formula & symmetry & measured & functional & remark & result \\
\hline
rhombohedral AlO$_{3}$Pr & - & - & PBE+D3 & of the electrons alone, at long wavelengths & refractive index 2.15; birefringence 0.0244 \\
BaTi5O11 & P21/c & - & HSE06+D3 & - & electronic permittivity 4.93 \\
chalcopyrite CuGaTe2 & I-42d & formation enthalpy = -168.2 kJ/mol & optB86b-vdW & - & formation energy -0.23 eV/atom \\
tetragonal AlLiO$_{2}$ & #92 & volume = 10.43 Å³/atom (345 K, diffraction) & vdW-DF-cx & - & volume 10.6 Å³/atom \\
NaCl-type SYb & - & - & LAK & - & elastic constant C33 169 GPa; elastic constant C44 41.8 GPa; elastic constant C66 41.8 GPa \\
zinc-blende GaP & - & bulk modulus = 88.7 GPa & vdW-DF3-opt2 & - & bulk modulus 79 GPa \\
GdScO3 & Pnma & - & LAK & - & calculated band gap 4.89 eV \\
cubic AgBiBr$_{6}$Cs$_{2}$ & #225 & a = 11.29 Å (293 K, powder X-ray diffraction) & PBE0 & - & lattice constant a 11.409 Å \\